Simulation summary

Calculations on Li2TaNbO6 (Pmm2) with SevenNet-l3i5 (machine-learned potential) yield a bulk modulus of 117 GPa.

As measured, FeSi (P213) has a bulk modulus of 176 GPa (B20, single crystal, single-crystal X-ray diffraction). With PET-OMat-S (machine-learned potential), we obtain for epsilon-iron monosilicide a bulk modulus of 218 GPa.

Calculations on NaBi3 (Pm-3m) with MACE-MPA-0 (machine-learned potential) yield a bulk modulus of 42 GPa.

Calculations on AlGa2O6Sc (R3) with MACE-MPA-0 (machine-learned potential) yield a bulk modulus of 185 GPa.

When Cu2O (Pn-3m) is measured, the bulk modulus is 111.96 GPa (298 K, adiabatic). With r2SCAN+D4, we obtain for cuprite dicopper oxide a bulk modulus of 133 GPa.

Calculations on CGeSn2 (Pmm2) with GGA-PBEsol yield a bulk modulus of 73 GPa.

Calculations on CdS3Zn2 (P3m1) with PET-OMAD-S (machine-learned potential) yield a bulk modulus of 69 GPa.

Calculations on SSeZn2 (P-4m2) with GGA-PBEsol yield a bulk modulus of 72 GPa.